First-principles data

We ran PBE on B19 TiPd (uniaxially strained by +4.5% along [010]) and found that its volume is 16.0 A^3/atom. In experiments on unstrained TiPd (Pm-3m), the volume is 16.08 Å³/atom (diffraction).

When monoclinic SnGe3S2Se2 [#6] (+2.4% equibiaxial strain in (001), other strain components zero) is calculated with PBE0@PBE, the theoretical band gap is 2.15 eV.

When tetragonal PbZn2PSb [#99] (3 GPa) is calculated with PW91, the electronic density of states near the Fermi level (within about 0.2 eV) is 0.414 states/eV per atom.

We ran GLLB-SC on rhombohedral lithium orthotellurate [#148] and found that its theoretical Eg (direct) is 6.075 eV.